{"formula": "monoclinic CdZn3Se3Te", "sg": "Cm, no. 8", "case": "under uniaxial strain of -3% in the [001] direction", "xc": "MACE-MPA-0 (machine-learned potential)", "lowest q = 0 optical phonon frequency ν_opt (minus sign if imaginary) [cm⁻¹]": 29.94}
{"formula": "orthorhombic nickel arsenide sulfide", "sg": "Pmn21, no. 31", "xc": "r2SCAN+rVV10", "V/N [A^3/atom]": 15.5, "measured": "NiAsS (P213): volume = 15.34 Å³/atom (diffraction)"}
{"formula": "SrAg3Ga", "sg": "I4mm", "xc": "r2SCAN-L", "V/N [A^3/atom]": 23.1}
{"formula": "trigonal BaYPd2Ga2", "sg": "P-3m1, no. 164", "xc": "HSE06", "c33 [GPa]": 64.98, "c44 [GPa]": 5.15, "Poisson's ratio (Hill)": 0.410, "aggregate compressional wave velocity VP [km s⁻¹]": 3.359, "S-wave velocity of the polycrystalline material [km s⁻¹]": 1.310, "elastic Debye temperature θD [K]": 153.9}